First-principles data

Crystal & Symmetry & Method & Remark & Result & lab value \\
\hline
TiWRuCu & P4mm & PBE & doubtful: it includes the strain energy of another functional's geometry & formation energy per atom -0.08 eV atom⁻¹ & - \\
zinc-blende FeN & F-43m & PBEsol & - & bulk modulus B0 302 GPa & FeN (P63/mmc): bulk modulus = 198 GPa (synchrotron powder XRD in a diamond anvil cell) \\